DFT results

| Compound | Space group | System | Theory | Remark | Result | expt. |
|---|---|---|---|---|---|---|
| CaZn2P2 | P-3m1 | (0001) surface | the study of adsorption in HSE06 (starting from r2SCAN+rVV10's structures) | at this coverage | adsorption energy E_ads of H at the HSE06 level 1.72 eV | - |
| In₅Te | Cm, monoclinic | - | r2SCAN+rVV10 | - | volume 28.2 A^3/atom | - |
| Ag₃VO₄ | C2/c, monoclinic | - | r2SCAN+rVV10 | - | ΔHf -1.27 eV per atom | - |
| Ga₂Si₂O₇ | P2₁/c, monoclinic | - | the study of doping limits (r2SCAN, against HSE06's band edges) | - | E_CBM − E_pin for n-type doping 0.50 eV; EF − EV at the p-type doping limit 1.33 eV | - |
| NaMo6Se8 | R-3 | (21-31) surface | r2SCAN meta-GGA | - | surface energy 0.42 J m⁻² | - |
| Cu₂GaBO₄ | I4̄, tetragonal | - | HSEsol | - | calculated E_gap 1.62 eV | - |
| Mg₁₁Zn₂₄BeO₃₆ | Fmm2, orthorhombic | - | r2SCANh | - | calculated E_gap 2.92 eV | - |
| Pd5SnSi | P4/mmm | (112) surface | r2SCAN meta-GGA | - | electron work function 4.76 eV | - |
| Pd₁₃Ge₂(023) slab | P1̄, triclinic | - | RPBE | - | electron work function 4.83 eV | - |
| Li₃SmCl₆ | R3, rhombohedral | - | r2SCAN+rVV10 | - | shear modulus of elasticity 13 GPa; E 35 GPa | - |
| GeSiTe₃ | P3̄1m, trigonal | - | r2SCAN+D4 | - | exfoliation energy normalised by in-plane area 17.8 meV Å⁻²; non-dispersion part of the exfoliation energy 6.49 meV Å⁻² | - |
| La₂Al₁₇(101̄1) slab | R3̄m, rhombohedral | - | r2SCAN meta-GGA | - | surface energy 0.88 J m⁻² | - |
| Pd₂In | Pnma, orthorhombic | - | r2SCAN meta-GGA | - | ΔHf -0.56 eV per atom | formation enthalpy = -181.2 kJ/mol (powder, 320 K, liquid-tin solution calorimetry) |
| AlSiCN(130) slab | Pmc2₁, orthorhombic | - | r2SCAN+rVV10 | - | IE (semilocal DFT) 4.62 eV; semi-local DFT electron affinity (EA) 2.39 eV | - |
| LiNpSb₂ | P4/nmm, tetragonal | - | r2SCAN+rVV10 | - | magnetization M 0.00 μB per atom | - |
| Ba₂O(SeO₄) | P2₁/c, monoclinic | - | r2SCAN meta-GGA | - | B0 46 GPa | - |
| PdSO₄ | C2/c, monoclinic | - | derived from HSE06, and from the study of doping limits (r2SCAN, against HSE06's band edges) | - | separation of the n-type and p-type Fermi-level pinning energies 2.96 eV | - |
| Al2CS | I-42d | Ag on Al's site | r2SCAN, against HSE06's band edges | - | EC − ED 2.00 eV; acceptor charge transition level referenced to the VBM 1.50 eV; deepest defect level measured from the nearest band edge 1.02 eV; defect PL peak position 1.21 eV; classical barrier for nonradiative carrier capture 1.29 eV | - |
| Hg₃Bi₄Sb₂ | P1̄, triclinic | - | r2SCAN+rVV10 | - | shear modulus of elasticity 10 GPa; E 27 GPa | - |
| Ti5Hg3 | P4/mmm | - | r2SCAN meta-GGA | - | B0 116 GPa | - |
| ScZr₃N₄ | Cmmm, orthorhombic | - | r2SCAN meta-GGA | - | density 6.55 g/cm^3; ΔE vs. competing phases 8 meV/atom; cohesive energy Ec 7.05 eV per atom; DOS at the Fermi level 0.28 per eV per atom | - |
| AuCu3-type ScGa₃(110) slab | - | - | r2SCAN meta-GGA | - | electron work function 4.14 eV | - |
| La₂HfO₅ | Pnma, orthorhombic | - | r2SCAN meta-GGA | - | calculated E_gap 4.59 eV | - |
| Zr₅Se | C2/m, monoclinic | - | r2SCAN meta-GGA | - | volume 21.7 A^3/atom | - |